Computed values

When α-molybdenum diboride (P6/mmm) (+1% uniaxial strain along [1-100], other dimensions held) is calculated with HSE, the DOS within ~0.2 eV of E_F is 0.399 states/eV per atom, the mean Fermi speed is 7.751 10⁵ m/s, the strain energy per atom is 1.744 meV/atom and the stress along the uniaxial loading direction (positive for tension) is 6.297 GPa.
We ran SCAN0 on GdSbSO₂ (Cm) and found that its max. atomic spin moment m_s is 6.872 Bohr magnetons.
When CdU (P4/mmm) is calculated with PBEsol+SOC, the DOS within ~0.2 eV of E_F is 1.969 states/eV per atom, the max. atomic spin moment m_s is 1.296 Bohr magnetons and the magnitude of the largest atomic orbital magnetic moment is 0.387 Bohr magnetons.
When SbNi8CuSn2 (P3m1) is calculated with r²SCAN+rVV10, the DOS within ~0.4 eV of E_F is 0.666 states/eV per atom.
We ran SG4 on Sc₅PSe₄ (I4/m) (at 2 GPa) and found that its DOS within ~0.2 eV of E_F is 0.490 states/eV per atom.
We ran GGA-PBEsol on OsW₃S₄ (P1̄) and found that its G_H is 87.31 GPa, its VRH-averaged elastic modulus E is 225.8 GPa, its Poisson's ratio (Voigt–Reuss–Hill average) is 0.293, its polycrystalline longitudinal elastic wave velocity v_l is 5.083 km/s, its transverse sound velocity v_t of the polycrystalline aggregate is 2.750 km/s and its Θ_D (elastic) is 365.4 K.
When YScGa6 (P4/mmm) is calculated with DFT-LDA (remark: doubtful: it includes the strain energy of another functional's geometry), the E_form is -0.58 eV/atom.
We ran GGA-PBEsol on Zr₄N₂O₅ (I4cm) (+2% biaxial strain in the (110) plane) and found that its mean atomic volume is 12.0 Å³/atom.
When PtNi3Ge2 (P-6m2) is calculated with PET-OMat-S (machine-learned potential), the mean atomic volume is 13.2 Å³/atom.
We ran HSE on vanadium dioxide (VO₂) (Cmcm) (+2.25% biaxial strain in the (001) plane) and found that its magnetic moment per atom is 0.33 μB per atom.
We ran GGA-PBEsol on PtRaCl₆ (R3̄m) and found that its elastic constant C33 is 71.51 GPa, its elastic constant C44 is 14.84 GPa, its Poisson's ratio (Voigt–Reuss–Hill average) is 0.306, its polycrystalline longitudinal elastic wave velocity v_l is 2.748 km/s, its transverse sound velocity v_t of the polycrystalline aggregate is 1.452 km/s and its Θ_D (elastic) is 163.8 K.
We ran r²SCANh on Pb₄CdSeTe₄ (Imm2) and found that its theoretical E_g is 1.50 eV.
When ordered Sn₀.₅Si₂.₅C (Pmm2) (+5.4% shear strain between [010] and [100]) is calculated with r²SCAN, the theoretical E_g is 0.00 eV.
When Ba₄O₂TeSe (Amm2) is calculated with HSE, the theoretical E_g is 2.51 eV.
When C2H3AgClN (P21/m) (at 3 GPa) is calculated with r²SCAN+D3(BJ), the mean atomic volume is 11.5 Å³/atom.
We ran TM on manganese disilicide (MnSi₂) (P4/mmm) and found that its E_form is -0.19 eV/atom.
When Al₅AgMoNb (Pmm2) is calculated with r²SCAN, the a-axis lattice constant is 3.725 Å, the b is 3.810 Å, the lattice parameter c is 8.813 Å, the crystal density is 5.731 g cm⁻³ and the ⟨d_NN⟩ is 2.669 Å.
We ran DFT-LDA on GeSeTe (P21/m) and found that its E_form is -0.11 eV/atom.
We ran DFT-LDA on Ga₂Ru (P4/mmm) and found that its DOS within ~0.4 eV of E_F is 0.392 states/eV per atom.
We ran r²SCAN+D3(BJ) on tin(IV) selenide (SnSe₂) (P2₁/c) and found that its d_min(Sn–any atom) is 2.536 Å.
When ordered Ga₀.₈Al₀.₂P (I4̄m2) is calculated with HLE16 (remark: doubtful), the average electron effective mass is 0.19 m_0.
We ran GGA-PBEsol on Ni₂CoRuSi₈ (R3̄m) (-1% uniaxial strain along [1-100]) and found that its DOS within ~0.4 eV of E_F is 0.270 states/eV per atom, its strain energy per atom is 0.714 meV/atom and its stress along the uniaxial loading direction (positive for tension) is -1.710 GPa.
We ran GGA-PBEsol on Ru₂SrO₆ (P3̄1m) and found that its G_H is 38.47 GPa, its VRH-averaged elastic modulus E is 102.4 GPa, its elastic constant C11 is 220.6 GPa, its elastic constant C12 is 139.1 GPa, its elastic constant C13 is 60.41 GPa and its elastic constant C33 is 90.85 GPa.
When ordered Sn₀.₂₅Si₀.₇₅Pb₂ (P3m1) is calculated with HSE (remark: doubtful: it includes the strain energy of another functional's geometry), the E_form is 0.43 eV/atom.
We ran MACE-MPA-0 (machine-learned potential) on OsLiCl₆ (R3̄m) (at 1 GPa) and found that its mean atomic volume is 27.4 Å³/atom.
When ordered Ga₀.₁₂₅Al₀.₈₇₅Sb₀.₂₅As₀.₇₅ (Pm) is calculated with OFR2, the average electron effective mass is 0.29 m_0.
When Nb2Mn3Al (Cmmm) is calculated with PET-OMat-S (machine-learned potential), the bulk modulus B_0 is 161 GPa.
When ZnAuPt₂Ba₄ (P6̄m2) is calculated with sX-LDA, the theoretical E_g is 0.00 eV.
We ran MACE-MPA-0+D3(BJ) (machine-learned potential) on FeYSr₂O₆ (Fm3̄m) and found that its G_H is 60.89 GPa, its VRH-averaged elastic modulus E is 157.2 GPa, its elastic constant C11 is 223.6 GPa, its elastic constant C12 is 75.84 GPa, its elastic constant C44 is 53.50 GPa and its Poisson's ratio (Voigt–Reuss–Hill average) is 0.291.
When NiPdCo₂Fe₄ (P4mm) is calculated with r²SCAN, the magnetic moment per atom is 2.07 μB per atom.
We ran HSE on indium niobate (InNbO₄) (P2/c) and found that its a-axis lattice constant is 4.846 Å, its b is 5.790 Å, its lattice parameter c is 5.142 Å, its crystal density is 6.255 g cm⁻³, its ⟨d_NN⟩ is 1.946 Å and its interaxial angle β in the conventional cell is 91.12 °. Experiment gives it a = 4.836, b = 5.771, c = 5.144 Å (powder X-ray diffraction, on the paper's own axes).
When 15R-zinc sulphide (+0.75% shear strain between [1-100] and [11-20]) is calculated with MACE-MPA-0 (machine-learned potential), the strain energy per atom is 0.107 meV/atom and the shearing stress (τ) is 0.222 GPa.